Calculated properties

According to DFT (r2SCAN), Cu3N (space group Pm-3m) (+0.8% biaxial strain parallel to (110)) has a mean atomic volume of 13.7 Å³ per atom. In experiments on unstrained Cu3N (Pm-3m), the volume is 13.87 Å³/atom (diffraction). According to PET-OMat-S (machine-learned potential), HfWO5 (space group Pm) has a mean atomic volume of 13.3 Å³ per atom. At the DFT (PBEsol) level, BaSrMg2Ag2 (space group Cmcm) shows a mean atomic volume of 28.8 Å³ per atom. At the hybrid DFT (HSE06) level, Zr2PdMn3Al2 (space group P3m1) (FM ordering) shows a mean atomic volume of 18.0 Å³ per atom.